Relaxed structures from a DFT study of I on C's site in C (Fd-3m)

They can include metastable forms, forms that only their symmetry keeps from distorting, and reference structures, such as a clean host or a free molecule. Many lattices were held, and may come from another functional.

A supercell with the defect (63 C and 1 I atoms, charge +2, net moment 1 μB), relaxed in r2SCAN:
64
Lattice="0 0 7.1222 0 -7.1222 0 7.1222 0 0" pbc="T T T"
C 4.009 -6.674 0.441
C 2.259 -4.862 0.447
C 0.448 -3.113 0.441
C 3.998 -3.123 0.443
C 5.73 -1.392 0.406
I 0.355 -6.766 0.534
C 5.726 -4.819 0.455
C 2.303 -1.395 0.455
C 3.133 -5.786 1.339
C 1.335 -3.989 1.339
C 4.861 -3.967 1.335
C 3.155 -2.261 1.335
C 6.686 -2.229 1.325
C 4.892 -0.435 1.325
C 6.468 -5.509 1.543
C 1.612 -0.653 1.543
C 3.997 -4.884 2.234
C 2.237 -3.125 2.234
C 5.783 -3.096 2.228
C 4.025 -1.339 2.228
C 2.303 -6.687 2.285
C 5.73 -6.638 2.282
C 0.434 -4.819 2.285
C 0.483 -1.392 2.282
C 1.336 -5.785 3.126
C 3.114 -4.007 3.119
C 4.901 -2.22 3.11
C 6.686 -0.435 3.119
C 4.859 -5.775 3.152
C 6.676 -3.967 3.151
C 1.346 -2.262 3.152
C 3.155 -0.445 3.151
C 0.448 -6.674 4.002
C 3.998 -6.675 4.013
C 2.228 -4.894 4.006
C 5.777 -4.884 4.014
C 0.446 -3.123 4.013
C 4.007 -3.115 4.005
C 2.237 -1.344 4.014
C 5.783 -1.339 3.986
C 3.128 -5.789 4.883
C 6.672 -5.786 4.879
C 1.333 -3.993 4.883
C 4.892 -4.007 4.897
C 6.676 -2.261 4.857
C 3.114 -2.229 4.897
C 1.335 -0.45 4.879
C 4.861 -0.445 4.857
C 5.726 -6.687 5.708
C 0.434 -1.395 5.708
C 2.259 -6.679 5.752
C 0.442 -4.862 5.752
C 4.005 -4.894 5.783
C 2.228 -3.116 5.783
C 5.777 -3.125 5.774
C 3.997 -1.344 5.774
C 6.468 -0.653 6.399
C 1.468 -5.653 6.543
C 4.885 -5.785 6.675
C 3.128 -3.993 6.679
C 6.672 -3.989 6.676
C 4.859 -2.262 6.665
C 1.336 -2.236 6.675
C 3.133 -0.45 6.676

A supercell with the defect (215 C and 1 I atoms, charge +2, net moment 1 μB), relaxed in r2SCAN:
216
Lattice="0 0 10.6834 0 -10.6834 0 10.6834 0 0" pbc="T T T"
C 4.025 -10.24 0.447
C 7.553 -10.234 0.44
C 5.786 -8.452 0.446
C 2.268 -8.416 0.449
C 0.444 -6.659 0.447
C 4.019 -6.665 0.447
C 7.541 -6.649 0.446
C 2.231 -4.898 0.446
C 5.785 -4.899 0.445
C 9.344 -4.894 0.444
C 0.45 -3.13 0.441
C 4.035 -3.144 0.446
C 7.547 -3.137 0.439
C 9.283 -1.398 0.401
C 5.79 -1.34 0.444
I 0.358 -10.332 0.533
C 9.278 -8.371 0.457
C 2.315 -1.405 0.459
C 3.146 -9.35 1.344
C 6.669 -9.341 1.339
C 4.901 -7.561 1.339
C 1.334 -7.54 1.343
C 8.404 -7.51 1.343
C 3.122 -5.783 1.339
C 6.666 -5.774 1.337
C 10.234 -5.774 1.341
C 1.343 -4.014 1.339
C 4.91 -4.018 1.337
C 8.454 -4.006 1.333
C 3.174 -2.28 1.344
C 6.677 -2.23 1.333
C 10.251 -2.24 1.324
C 4.91 -0.45 1.341
C 8.442 -0.434 1.324
C 10.027 -9.068 1.547
C 1.627 -0.658 1.557
C 5.791 -10.237 2.23
C 4.018 -8.452 2.234
C 7.542 -8.44 2.237
C 2.232 -6.667 2.233
C 5.784 -6.67 2.231
C 9.335 -6.646 2.239
C 0.447 -4.894 2.23
C 4.014 -4.9 2.231
C 7.564 -4.889 2.229
C 2.245 -3.142 2.237
C 5.795 -3.12 2.229
C 9.35 -3.115 2.225
C 4.039 -1.349 2.241
C 7.568 -1.335 2.225
C 2.318 -10.251 2.3
C 9.285 -10.197 2.289
C 0.434 -8.371 2.296
C 0.49 -1.398 2.291
C 1.34 -9.344 3.14
C 4.905 -9.346 3.126
C 3.12 -7.564 3.12
C 6.666 -7.556 3.125
C 1.338 -5.779 3.125
C 4.898 -5.786 3.121
C 8.45 -5.771 3.124
C 3.128 -4.018 3.125
C 6.68 -4.004 3.118
C 10.241 -4.006 3.12
C 4.913 -2.234 3.125
C 8.462 -2.221 3.112
C 6.677 -0.443 3.121
C 10.25 -0.434 3.133
C 8.411 -9.329 3.164
C 10.231 -7.51 3.171
C 1.356 -2.273 3.165
C 3.176 -0.452 3.174
C 0.451 -10.234 4.022
C 4.037 -10.239 4.036
C 7.547 -10.233 4.027
C 2.233 -8.451 4.016
C 5.785 -8.452 4.014
C 9.337 -8.44 4.032
C 4.009 -6.675 4.011
C 7.563 -6.669 4.011
C 0.445 -6.649 4.034
C 2.232 -4.9 4.014
C 5.789 -4.895 4.009
C 9.346 -4.889 4.01
C 0.452 -3.137 4.028
C 4.015 -3.121 4.012
C 7.57 -3.114 4.004
C 2.245 -1.347 4.033
C 5.795 -1.339 4.011
C 9.35 -1.335 4.007
C 3.124 -9.347 4.905
C 6.667 -9.345 4.908
C 10.235 -9.341 4.905
C 1.337 -7.56 4.905
C 4.896 -7.565 4.901
C 8.45 -7.556 4.908
C 3.119 -5.788 4.901
C 6.675 -5.784 4.899
C 10.237 -5.774 4.908
C 1.339 -4.017 4.908
C 4.9 -4.009 4.9
C 8.457 -4.004 4.894
C 3.128 -2.234 4.909
C 6.68 -2.227 4.894
C 10.241 -2.23 4.897
C 1.343 -0.448 4.905
C 4.911 -0.446 4.909
C 8.454 -0.443 4.897
C 2.232 -10.239 5.789
C 5.785 -10.239 5.789
C 9.344 -10.237 5.784
C 0.445 -8.452 5.789
C 4.009 -8.455 5.79
C 7.561 -8.452 5.79
C 2.229 -6.675 5.79
C 5.786 -6.675 5.789
C 9.344 -6.67 5.79
C 0.446 -4.899 5.79
C 4.009 -4.898 5.789
C 7.566 -4.895 5.786
C 2.232 -3.124 5.79
C 5.789 -3.118 5.786
C 9.346 -3.12 5.78
C 0.447 -1.34 5.784
C 4.015 -1.34 5.791
C 7.563 -1.339 5.78
C 1.338 -9.346 6.671
C 4.9 -9.347 6.674
C 8.449 -9.346 6.669
C 3.12 -7.564 6.676
C 6.674 -7.565 6.679
C 10.236 -7.561 6.673
C 1.336 -5.784 6.675
C 4.897 -5.787 6.678
C 8.454 -5.786 6.677
C 3.119 -4.01 6.679
C 6.675 -4.009 6.674
C 10.237 -4.018 6.664
C 1.338 -2.235 6.669
C 4.898 -2.23 6.677
C 8.45 -2.234 6.661
C 10.233 -0.45 6.664
C 3.123 -0.448 6.674
C 6.665 -0.446 6.664
C 0.444 -10.24 7.549
C 7.539 -10.239 7.538
C 0.445 -3.144 7.539
C 9.334 -1.349 7.535
C 4.019 -10.24 7.555
C 2.23 -8.454 7.557
C 5.785 -8.455 7.565
C 9.341 -8.452 7.556
C 0.444 -6.665 7.556
C 4.007 -6.676 7.567
C 7.563 -6.675 7.566
C 2.229 -4.899 7.566
C 5.786 -4.898 7.565
C 9.344 -4.9 7.56
C 4.009 -3.121 7.566
C 7.563 -3.121 7.559
C 2.232 -1.343 7.557
C 5.783 -1.34 7.56
C 3.143 -9.347 8.431
C 10.23 -9.35 8.429
C 1.337 -7.541 8.432
C 8.449 -4.018 8.447
C 10.231 -2.28 8.4
C 6.665 -2.234 8.447
C 1.334 -0.453 8.429
C 8.401 -0.452 8.398
C 6.669 -9.347 8.45
C 4.899 -7.564 8.455
C 8.454 -7.564 8.455
C 3.119 -5.785 8.455
C 6.674 -5.788 8.455
C 10.236 -5.783 8.452
C 1.336 -4.014 8.451
C 4.895 -4.01 8.456
C 3.119 -2.229 8.455
C 4.901 -0.448 8.452
C 9.274 -10.251 9.256
C 2.269 -10.243 9.306
C 5.786 -10.239 9.343
C 4.018 -8.454 9.344
C 7.558 -8.451 9.341
C 0.442 -8.416 9.306
C 2.23 -6.666 9.345
C 5.784 -6.675 9.345
C 9.341 -6.667 9.342
C 0.445 -4.898 9.343
C 4.009 -4.899 9.345
C 7.561 -4.9 9.342
C 2.232 -3.124 9.342
C 5.784 -3.124 9.342
C 9.337 -3.142 9.33
C 0.432 -1.405 9.259
C 4.018 -1.343 9.342
C 7.541 -1.347 9.329
C 10.017 -0.658 9.947
C 1.476 -9.21 10.099
C 4.903 -9.346 10.236
C 8.434 -9.344 10.234
C 6.669 -7.56 10.238
C 3.143 -7.541 10.238
C 10.231 -7.54 10.24
C 1.338 -5.78 10.237
C 4.9 -5.784 10.238
C 8.449 -5.779 10.237
C 3.124 -4.014 10.238
C 6.666 -4.017 10.235
C 10.235 -4.014 10.231
C 8.409 -2.273 10.219
C 1.338 -2.246 10.236
C 4.905 -2.235 10.237
C 3.145 -0.453 10.241
C 6.669 -0.448 10.231

A supercell with the defect (63 C and 1 I atoms, charge +2, net moment 1 μB), relaxed in HSE06 with r2SCAN's correction to the forces for the k-mesh:
64
Lattice="0 0 7.0868 0 -7.0868 0 7.0868 0 0" pbc="T T T"
C 3.992 -6.642 0.44
C 2.25 -4.84 0.446
C 0.448 -3.099 0.44
C 3.981 -3.11 0.442
C 5.704 -1.386 0.405
I 0.355 -6.741 0.534
C 5.702 -4.797 0.45
C 2.294 -1.388 0.452
C 3.118 -5.756 1.336
C 1.33 -3.969 1.335
C 4.839 -3.947 1.332
C 3.14 -2.249 1.332
C 6.655 -2.216 1.321
C 4.87 -0.433 1.321
C 6.44 -5.486 1.536
C 1.607 -0.648 1.541
C 3.981 -4.861 2.223
C 2.229 -3.11 2.224
C 5.758 -3.083 2.217
C 4.007 -1.333 2.218
C 2.295 -6.652 2.276
C 5.705 -6.608 2.271
C 0.438 -4.797 2.273
C 0.484 -1.386 2.271
C 1.332 -5.755 3.113
C 4.837 -5.746 3.138
C 3.101 -3.986 3.106
C 6.644 -3.947 3.136
C 1.341 -2.251 3.139
C 4.878 -2.209 3.097
C 3.141 -0.443 3.138
C 6.654 -0.433 3.105
C 0.448 -6.642 3.984
C 3.981 -6.643 3.994
C 2.22 -4.87 3.988
C 5.752 -4.861 3.994
C 0.447 -3.11 3.994
C 3.99 -3.1 3.985
C 2.229 -1.338 3.995
C 5.757 -1.333 3.968
C 6.643 -2.249 4.835
C 4.837 -0.443 4.834
C 3.114 -5.759 4.861
C 6.64 -5.756 4.857
C 1.328 -3.973 4.862
C 4.869 -3.986 4.874
C 3.1 -2.218 4.875
C 1.33 -0.447 4.857
C 5.699 -6.652 5.68
C 2.251 -6.648 5.725
C 0.442 -4.84 5.725
C 5.752 -3.11 5.746
C 0.436 -1.388 5.681
C 3.98 -1.338 5.746
C 3.988 -4.87 5.755
C 2.219 -3.102 5.756
C 6.434 -0.648 6.368
C 1.461 -5.627 6.514
C 4.862 -5.755 6.643
C 3.113 -3.973 6.648
C 6.64 -3.969 6.645
C 4.836 -2.251 6.634
C 1.33 -2.223 6.645
C 3.118 -0.447 6.645

A supercell with the defect (63 C and 1 I atoms, charge +2, net moment 1 μB), relaxed in PBEsol with r2SCAN's correction to the forces for the k-mesh:
64
Lattice="0 0 7.1099 0 -7.1099 0 7.1099 0 0" pbc="T T T"
I 0.527 -6.717 0.364
C 2.286 -4.808 0.434
C 5.737 -4.849 0.447
C 0.442 -3.112 0.45
C 4.008 -3.116 0.449
C 5.706 -1.401 0.446
C 3.997 -6.666 0.451
C 2.276 -1.393 0.475
C 3.114 -5.778 1.336
C 1.336 -3.983 1.338
C 4.866 -3.984 1.337
C 3.143 -2.257 1.349
C 6.657 -2.242 1.344
C 4.872 -0.448 1.339
C 6.508 -5.613 1.494
C 1.523 -0.675 1.587
C 3.994 -4.888 2.228
C 2.23 -3.12 2.236
C 5.77 -3.116 2.232
C 4.006 -1.344 2.235
C 2.269 -6.683 2.291
C 5.74 -6.667 2.262
C 0.444 -4.849 2.264
C 0.445 -1.4 2.296
C 1.331 -5.779 3.127
C 4.868 -5.777 3.133
C 3.111 -4 3.113
C 6.664 -3.984 3.135
C 4.886 -2.226 3.116
C 3.138 -0.447 3.149
C 6.663 -0.448 3.129
C 1.331 -2.255 3.151
C 0.441 -6.666 4.005
C 4.005 -6.665 3.996
C 2.23 -4.878 3.989
C 5.774 -4.888 4.007
C 0.442 -3.116 3.993
C 3.998 -3.112 4.003
C 2.224 -1.338 4.019
C 5.766 -1.344 3.995
C 3.146 -5.763 4.856
C 6.665 -5.778 4.887
C 1.333 -3.957 4.851
C 4.888 -4 4.89
C 6.653 -2.257 4.858
C 3.105 -2.216 4.896
C 1.322 -0.435 4.891
C 4.852 -0.447 4.863
C 5.711 -6.683 5.733
C 2.276 -6.631 5.725
C 0.457 -4.808 5.715
C 0.416 -1.393 5.726
C 4.012 -4.879 5.771
C 2.229 -3.096 5.772
C 5.765 -3.12 5.772
C 3.983 -1.338 5.777
C 1.567 -5.47 6.434
C 6.414 -0.675 6.479
C 4.874 -5.779 6.67
C 3.15 -3.957 6.668
C 6.664 -3.983 6.666
C 4.851 -2.255 6.67
C 1.327 -2.232 6.674
C 3.11 -0.435 6.679
